Calculated properties

Q: What does PBEsol give for zinc-blende AlAs (F-43m) (-2% biaxial strain in the (001) plane)?
A: The static dielectric constant is 11.
Measurements on unstrained AlAs (zincblende, F-43m) find a static permittivity of 10.

Q: What does PBEsol give for KAgO2 (Cmcm)?
A: The mean electron effective mass is 1.24 electron masses.

Task: estimate the MACE-MPA-0+D3(BJ) (machine-learned potential) result for SrRhO6Br (P312).
Answer: elastic constant C44 28.01 GPa, Poisson's ratio (Hill average) 0.298, longitudinal speed of sound in a polycrystal 4.654 km/s, transverse speed of sound in a polycrystal 2.496 km/s and elastic Debye temperature 342.8 K

Task: estimate the PBEsol result for strontium orthovanadate (C2/m) (remark: doubtful: it relaxed to a cell whose proportions differ from the given one's by over 8%).
Answer: volume 14 Å³ per atom
Experimentally, Sr3V2O8 (R-3m) has a volume of 14.10 Å³/atom (diffraction).

Q: What does PBEsol give for Zn2PbTe4 (I-42m)?
A: The formation energy is -0.2 eV per atom.

Task: estimate the HSE06 result for K3Ag2AuAs2 (P2/c).
Answer: density 4.970 g/cm³, mean distance to the nearest neighbour 2.885 Å, lattice constant a 7.819 Å, lattice constant b 6.137 Å, lattice constant c 10.50 Å and β of the conventional cell 115.6 °

Task: estimate the LDA result for Zr3Ru2Pt (P4/mmm) (+3% biaxial strain in the (001) plane, other dimensions held).
Answer: density of states within about 0.2 eV of the Fermi level 0.788 states/eV per atom

Q: What does HSE06 give for Cd3P2O8 (P-1)?
A: The bulk modulus is 62 GPa.

Task: estimate the PBEsol result for copper iron tin sulfide (I-42m) (remark: not the ground state).
Answer: density 4.688 g/cm³, mean distance to the nearest neighbour 2.281 Å, lattice constant a 5.384 Å, lattice constant c 10.51 Å and mean distance from the Fe site to its 4 nearest neighbours 2.246 Å
As measured, it has a density of 4.4 g/cm³ (stannite, average for mineral) and a = 5.47, c = 10.74 Å (stannite).

Task: estimate the rev-vdW-DF2 result for RuO4 (C2/c) (-3% biaxial strain in the (100) plane).
Answer: mean electron effective mass 2.35 electron masses

Task: estimate the MACE-MPA-0 (machine-learned potential) result for ScCr5 (C2/m) (remark: without LO-TO splitting).
Answer: highest zone-center phonon frequency 253 cm⁻¹

Q: What does rVV10 give for 1T-silicon ditelluride?
A: The volume is 29 Å³ per atom.